First-principles data

formula & symmetry & system & functional & remark & result & measured \\
\hline
HoLa$_{2}$O$_{4}$Cl & P4/mmm & - & r2SCAN & - & directionally averaged hole effective mass (harmonic mean) 1.545 m_e; highest spin moment of any atom 3.893 μ_B & - \\
Mg$_{2}$TaO$_{3}$ & P-3m1 & - & rSCAN & doubtful: it includes the strain energy of another functional's geometry & formation energy per atom -2.50 eV per atom & - \\
Pb$_{2}$Cd$_{6}$S$_{7}$Se & P3m1 & - & GLLB-SC & - & directionally averaged hole effective mass (harmonic mean) 0.498 m_e & - \\
Cd$_{2}$Al$_{3}$ & P-3m1 & - & PET-OMAD-S (machine-learned potential) & - & lowest optical phonon frequency at Γ (imaginary shown as negative) 64.66 cm-1 & - \\
Zr$_{2}$N$_{2}$BrI & Pmm2 & - & r²SCAN+D3(BJ) & - & calculated band-gap energy 1.80 eV & - \\
Ag3LaGa2O6 & C2/m & -2% uniaxial strain along [100] & PBEsol & - & energy difference ΔE with respect to the unstrained lattice 2.433 meV per atom; σ (uniaxial, tension positive) -2.808 GPa & - \\
TiPt$_{2}$S$_{3}$Se$_{3}$ & R3 & using the TiSn$_{2}$S$_{3}$Se$_{3}$ cell parameters & PBEsol+DMFT & - & largest long-lived d-shell local moment in the paramagnetic state 0.062 μ_B; largest instantaneous d-shell magnetic moment 1.426 μ_B & - \\
LaI$_{3}$ & - & two-dimensional (2D) nanosheet & PBEsol+U & - & E$_{vac}$ − E$_{CBM}$ 3.84 eV & - \\
Fe$_{13}$Ge$_{3}$ & Pm-3m & - & r2SCAN & - & density of electronic states g(E) within roughly 0.4 eV on either side of the Fermi level 0.667 states/eV per atom; spin polarization near the Fermi level -42.28 %; highest spin moment of any atom 2.761 μ_B & - \\
PbZrF$_{6}$ & Cmme & - & r2SCAN & doubtful & average electron effective mass 1.93 m_e & - \\
CrF$_{6}$ & R-3 & (11-20) plane strained biaxially by -0.75% & LDA & - & V/N 10.7 Å^3/atom & - \\
Cd$_{2}$Al$_{3}$GaTe$_{8}$ & C2 & - & LDA & doubtful: it includes the strain energy of another functional's geometry & formation energy per atom -0.37 eV per atom & - \\
As2Te5 & C2/m & - & HSE06+D3(BJ) & - & density of electronic states g(E) within roughly 0.2 eV on either side of the Fermi level 0.044 states/eV per atom & - \\
HfV$_{2}$WO$_{10}$ & P4 & at 10 gigapascals & HSE06 & - & calculated smallest direct gap 2.533 eV; median photon energy of the optical transitions 7.812 eV & - \\
CuV$_{3}$O$_{8}$ & C2/m & - & r²SCAN+D3(BJ) & doubtful: the result may have an error that comes from the set-up or the analysis & total magnetic moment per atom 0.16 μB per atom & - \\
Na$_{2}$AgF$_{3}$ & P-3m1 & - & WC & - & formation energy per atom -2.22 eV per atom & - \\
MnRhAsO & Pmmn & spin spiral with a rotation angle of 90° & LDA & - & calculated band-gap energy 0.00 eV & - \\
Y$_{3}$Ni$_{4}$Ge$_{4}$ & Immm & - & r²SCAN+rVV10 & - & density of electronic states g(E) within roughly 0.4 eV on either side of the Fermi level 0.549 states/eV per atom & - \\
HgPb$_{4}$S$_{5}$ & R-3m & - & TASK & - & calculated band-gap energy 1.19 eV & - \\
C$_{2}$HCl$_{5}$ & Pnma & ε_[001] = +0.8%, uniaxial & r²SCAN+D4 & - & calculated band-gap energy 4.87 eV & - \\
WCo4Al & F-43m & - & PBEsol & without LO-TO splitting & highest optical phonon frequency at Γ 432 cm-1 & - \\
LuSe$_{5}$ & Cmcm & at 1.5 gigapascals & HSE06+D3(BJ) & - & calculated band-gap energy 0.00 eV & - \\
V$_{4}$InC$_{2}$As & P-6m2 & - & r2SCAN & - & single-crystal elastic constant C33 311.1 GPa; single-crystal elastic constant C44 135.4 GPa; VRH Poisson's ratio 0.239; v$_{L}$ (polycrystal) 6.924 km/s; polycrystalline transverse sound velocity 4.053 km/s; Θ$_{D}$ (elastic) 576.3 K & - \\
TbCuAs$_{2}$ & P4/nmm & (001) plane strained biaxially by -0.75% & PBEsol & - & lattice constant a 3.852 Å; length of lattice vector c 9.585 Å; mass per unit volume 8.693 g/cm^3; average nearest-neighbor distance 2.639 Å; minimum first-shell distance around Tb 2.892 Å; largest Tb–ligand distance in the first coordination shell 3.170 Å & unstrained TbCuAs2 (P4/nmm): a = 3.901, c = 9.901 Å (293 K, diffraction) \\